Simulation summary

Pb2HfSnO6 in I4/m (-1.6% biaxial strain in the (100) plane) was studied in GGA-PBEsol, where its c-axis length equals 8.122 Å, its density ρ equals 10.08 g cm⁻³, its mean nearest-neighbour (NN) spacing equals 2.157 Å, its distance from lead to the closest atom in its first coordination shell equals 2.609 Å, its largest Pb–ligand distance in the first coordination shell equals 3.151 Å and its out-of-plane strain ε⊥ for the (100) orientation equals 1.476 %.
Sr2ZrSnO6 in I4/m (biaxial ε∥ = -1.6%, (100) plane) was studied in GGA-PBEsol, where its c-axis length equals 8.126 Å, its density ρ equals 6.030 g cm⁻³, its mean nearest-neighbour (NN) spacing equals 2.148 Å, its distance from tin to the closest atom in its first coordination shell equals 2.022 Å, its largest Sn–ligand distance in the first coordination shell equals 2.063 Å and its out-of-plane strain ε⊥ for the (100) orientation equals 1.296 %.
Tl2Ba2CuO6 in I4/mmm (biaxial ε∥ = -1.5%, (100) plane) was studied in GGA-PBE, where its c-axis length equals 23.44 Å, its density ρ equals 7.859 g cm⁻³, its mean nearest-neighbour (NN) spacing equals 2.132 Å, its distance from oxygen to the closest atom in its first coordination shell equals 1.923 Å, its largest O–ligand distance in the first coordination shell equals 2.070 Å and its out-of-plane strain ε⊥ for the (100) orientation equals 1.228 %. When unstrained Tl2Ba2CuO6 (I4/mmm) is measured, a = 3.866, c = 23.239 Å (O6+delta) and the density is 8.06 g/cm³.
Within GGA-PBEsol, K2PdC2 in P-3m1 (biaxial ε∥ = -1.5%, (10-10) plane) is found to have a c-axis length of 5.147 Å, a density ρ of 3.000 g cm⁻³, a mean nearest-neighbour (NN) spacing of 2.078 Å, a distance from carbon to the closest atom in its first coordination shell of 1.266 Å, a largest C–ligand distance in the first coordination shell of 1.266 Å and an out-of-plane strain ε⊥ for the (10-10) orientation of 1.475 %. In experiments on unstrained K2PdC2 (P-3m1), c = 5.294 Å (4 K, neutron powder diffraction).